DFT results

At the r2SCAN+rVV10 level, Fe substituting for Si in Sn6SiO8 (F-43m) (1 in 4) shows a calculated largest spacing between adjacent energy levels near the Fermi level of 1.209 eV and a calculated occupied-unoccupied gap of 0.000 eV. According to rVV10, InSbCl$_{6}$ (P312) has a calculated largest spacing between adjacent energy levels near the Fermi level of 2.345 eV and a calculated occupied-unoccupied gap of 2.345 eV. According to optPBE-vdW, MnLu$_{2}$Se$_{4}$ (I4$_{1}$/amd) has a calculated largest spacing between adjacent energy levels near the Fermi level of 0.590 eV and a calculated occupied-unoccupied gap of 0.590 eV. At the hybrid DFT (HSE06) level, Na2PdSe2 (Cmc21) shows a calculated largest spacing between adjacent energy levels near the Fermi level of 1.573 eV and a calculated occupied-unoccupied gap of 1.573 eV. At the DD-RSH-CAM level, S at the Te position (site 1 of 3) in Zn$_{4}$HgTe$_{5}$ (I$\bar{4}$m2) (substitution level 1/25) shows a calculated largest spacing between adjacent energy levels near the Fermi level of 1.819 eV and a calculated occupied-unoccupied gap of 1.819 eV. At the DSH level, a neutral As-on-P antisite in B$_{2}$PAs (Cm) (biaxial ε$_{∥}$ = +1.2% in (10$\bar{1}$0) ({211} in cubic indices), 36 atoms/cell) shows a calculated largest spacing between adjacent energy levels near the Fermi level of 1.589 eV and a calculated occupied-unoccupied gap of 1.589 eV. At the hybrid DFT (HSE06) level, a neutral O monovacancy (site 2 of 2) in AgCaAsO$_{4}$ (Cmcm) (supercell of 28 atoms) shows a calculated largest spacing between adjacent energy levels near the Fermi level of 3.338 eV and a calculated occupied-unoccupied gap of 3.338 eV. According to LAK, BiInTe (Pnma) has a calculated largest spacing between adjacent energy levels near the Fermi level of 0.921 eV and a calculated occupied-unoccupied gap of 0.921 eV. At the DFT (r2SCAN) level, Zr3Pd4Sb4 (I-42m) shows a calculated largest spacing between adjacent energy levels near the Fermi level of 0.822 eV and a calculated occupied-unoccupied gap of 0.822 eV. At the PBE0 level, Ba$_{3}$SiO$_{5}$ (I4/mcm) shows a calculated largest spacing between adjacent energy levels near the Fermi level of 5.760 eV and a calculated occupied-unoccupied gap of 5.760 eV. According to hybrid DFT (HSE06), a neutral As-on-Na antisite in NaAsS2 (Cc) (32-atom cell) has a calculated largest spacing between adjacent energy levels near the Fermi level of 1.556 eV and a calculated occupied-unoccupied gap of 1.556 eV. When undoped NaAsS2 (P21/c) is measured, the band gap is 2.23 eV. At the B1WC level, a neutral Cs interstitial in Hg$_{3}$Cs$_{2}$Se$_{4}$ (C2/m) (supercell of 36 atoms) shows a calculated largest spacing between adjacent energy levels near the Fermi level of 0.939 eV, a net magnetic moment of the simulation cell (spin only) of 1 μB and a largest local spin magnetic moment μ$_{spin}$ of 0.115 μB. Measurements on undoped Hg3Cs2Se4 (Ibam) find a band gap of 2.6 eV. At the DFT-PBEsol level, a neutral N monovacancy (next to 2 Al and 2 Ga) in Al$_{2}$GaN$_{3}$ (I$\bar{4}$m2) (supercell of 54 atoms) shows a calculated largest spacing between adjacent energy levels near the Fermi level of 2.462 eV and a calculated occupied-unoccupied gap of 0.000 eV. When Al2GaN3 (alloy, P63mc) is measured, the band gap is 4.87 eV (film, optical transmittance and reflectance). According to hybrid DFT (HSE06), a neutral Te-on-Se antisite (site 2 of 2) in a sheet of ReSeTe (36-atom cell) has a calculated largest spacing between adjacent energy levels near the Fermi level of 1.640 eV and a calculated occupied-unoccupied gap of 1.640 eV. According to HSEsol, Cd3Hg4ZnS8 (Pm) has a calculated largest spacing between adjacent energy levels near the Fermi level of 1.121 eV and a calculated occupied-unoccupied gap of 1.121 eV. According to hybrid DFT (HSE06), Ti at the Sc position in a sheet of ScOBr (substitution level 1/8) has a calculated largest spacing between adjacent energy levels near the Fermi level of 2.812 eV, a calculated occupied-unoccupied gap of 2.812 eV, a net magnetic moment of the simulation cell (spin only) of 1 μB and a largest local spin magnetic moment μ$_{spin}$ of 0.763 μB. According to hybrid DFT (HSE06), S at the O position (next to 1 W) in WBi$_{6}$O$_{12}$ (R$\bar{3}$) (substitution level 1/24) has a calculated largest spacing between adjacent energy levels near the Fermi level of 3.151 eV and a calculated occupied-unoccupied gap of 3.151 eV. At the TASK level, ScO (R-3m) shows a calculated largest spacing between adjacent energy levels near the Fermi level of 0.557 eV. According to hybrid DFT (HSE06), a neutral S monovacancy in Sr$_{3}$SSe$_{2}$ (P$\bar{3}$m1) (supercell of 24 atoms) has a calculated largest spacing between adjacent energy levels near the Fermi level of 2.078 eV and a calculated occupied-unoccupied gap of 0.738 eV. According to hybrid DFT (HSE06), Ir at the Mg position in Mg$_{2}$SiO$_{4}$ (Fd$\bar{3}$m) (substitution level 1/8) (remark: doubtful) has a calculated largest spacing between adjacent energy levels near the Fermi level of 1.325 eV. Measurements on undoped Mg2SiO4 (forsterite, Pnma) find a band gap of 8.7 eV (300 K, normal-incidence specular reflectance). At the HISS level, La at the Ca position in CaSrO$_{4}$ (C2) (substitution level 1/9) shows a calculated largest spacing between adjacent energy levels near the Fermi level of 4.359 eV, a calculated occupied-unoccupied gap of 4.359 eV, a net magnetic moment of the simulation cell (spin only) of 1 μB and a largest local spin magnetic moment μ$_{spin}$ of 0.581 μB. At the MS0 level, a neutral Te monovacancy (site 2 of 4) in InSbSTe$_{2}$ (P1) (supercell of 30 atoms) shows a calculated largest spacing between adjacent energy levels near the Fermi level of 0.463 eV and a calculated occupied-unoccupied gap of 0.463 eV. According to rev-vdW-DF2, Al at the Pb position (site 1 of 2) in CdPbSe$_{2}$ (C2/m) (substitution level 1/12) has a calculated largest spacing between adjacent energy levels near the Fermi level of 0.385 eV and a calculated occupied-unoccupied gap of 0.000 eV. At the r2SCAN-L level, Sn at the Ge position in kesterite-type ZnCu$_{2}$GeS$_{4}$ (substitution level 1/4) shows a calculated largest spacing between adjacent energy levels near the Fermi level of 0.699 eV and a calculated occupied-unoccupied gap of 0.699 eV. Measurements on undoped ZnCu2GeS4 (I-4) find a band gap of 2.25 eV (single crystal, spectroscopic ellipsometry at room temperature).